First-principles data

[r2SCAN] MgPtTe [F-43m], neutral Mg vacancy, 24-atom cell: average outward displacement of the defect's nearest neighbors = 0.117 angstrom, maximum host-atom displacement = 0.117 angstrom
[rVV10] O5 V2 [P21/c]: calculated direct band gap = 2.010 eV; vs experiment: O5 V2 (Pmmn): smallest direct gap = 2.3 eV (powder, diffuse reflectance)
[PBEsol] F6 K2 Li1 Ni1 [Fm-3m], substitutional Rb on the K site, site fraction 1/6: density of states within about 0.4 eV of the Fermi energy = 0.273 states/eV per atom, spin polarization near the Fermi level = 90.18 %, total spin magnetic moment of the cell = 3 μ_B, largest atomic spin magnetic moment = 0.816 μ_B
[HSE06] Ag2 Pd1 Sc3 [P4/mmm], (110) surface plane, 9.4 Å thick: density of states within about 0.2 eV of the Fermi energy = 0.714 states/eV per atom
[PET-OMat-S (machine-learned potential)] Cu2 Ge1 Te4 Zn1 [I-4], substitutional Ni on the Zn site, site fraction 1/4: substitution energy = 0.72 eV
[PBEsol] N1 O1 Zr3 [R-3], (0001) surface plane, 10.4 Å thick: γ_surf = 1.81 J/m^2
[r2SCAN] Ga8 Pt6 Si1 [R-3], (0001) surface plane, 10.5 Å thick: γ_surf = 1.18 J/m^2
[PBEsol] Ge1 Si3 [Pm], neutral Si vacancy defect (site 10 of 12), 32 atoms/cell: average outward displacement of the defect's nearest neighbors = -0.117 angstrom, maximum host-atom displacement = 0.419 angstrom